DFT results

[PET-MAD-S 1.6 (machine-learned potential)] triclinic Sr2Te3 [P-1]: formation enthalpy = -1.55 eV per atom
[PBEsol+D3(BJ)] Zn5CdGeO8 [Immm] (remark: doubtful): hole eff. mass (directional harmonic avg.) = 0.751 m0
[AM05] orthorhombic Cs3I2ORb [Immm] (remark: doubtful): hole eff. mass (directional harmonic avg.) = 1.011 m0
[DFT-HSE06] NpRh2Ge2 [I4/mmm], +3% uniaxial strain along [001]: computed band gap Eg = 0.00 eV
[DFT-HSE06] tetragonal AgNbO4Zn [I-4], biaxially strained by +1.5% in the (001) plane, cell otherwise fixed: computed direct band gap = 4.412 eV, total energy per atom referenced to zero strain = 1.820 meV/atom, mean in-plane stress σ∥ (positive = tensile) = 1.474 GPa
[DFT-r2SCAN] tetragonal AuCu3 [I4/mmm], +4.5% uniaxial strain parallel to [001]: computed band gap Eg = 0.00 eV; vs lab value: unstrained AuCu3 (Fm-3m): band gap = 0 eV (a metal, no gap)
[rVV10] triclinic C4H20B4Cl2N2O6 [P-1], +2.4% axial strain along [010] at fixed cross-section: total energy per atom referenced to zero strain = 0.532 meV/atom, stress along the uniaxial loading direction (positive for tension) = 0.746 GPa
[HISS] K2Li2HfSe4 [C2/m]: ΘD (elastic) = 248.8 K
[DFT-r2SCAN] monoclinic Ag5V [P2/m]: atomic volume = 17.2 Å³ per atom
[DFT-PBEsol] monoclinic Cs2Hg2Te3 [C2/m], [100], [010] shear strain component = +1.5%: computed band gap Eg = 0.17 eV
[DFT-r2SCAN] rhombohedral ordered In0.75Ga0.25Bi [R-3m]: density of states within about 0.2 eV of the Fermi energy = 0.616 states/eV per atom
[HSE12s] β-quartz germanium oxide: computed band gap Eg = 5.73 eV; vs lab value: GeO2 (rutile, P42/mnm): band gap = 4.68 eV (10 K, optical absorption)
[TM] tetragonal Ga2SbY [P4/mmm]: computed band gap Eg = 0.00 eV
[PBE0@PBE] trigonal Hg3Mg5S7Se [P3m1]: computed direct band gap = 2.202 eV
[DFT-r2SCAN] orthorhombic Fe7Ni5 [Pmm2]: density of states within about 0.4 eV of the Fermi energy = 0.698 states/eV per atom, spin polarisation of the electronic states near the Fermi level = -62.26 %, largest local spin magnetic moment μ_spin = 2.852 μ_B
[revTPSS] 87R-SiC [R3m]: computed band gap Eg = 1.85 eV; vs lab value: SiC (6H, P63mc): band gap = 3.0 eV (298 K)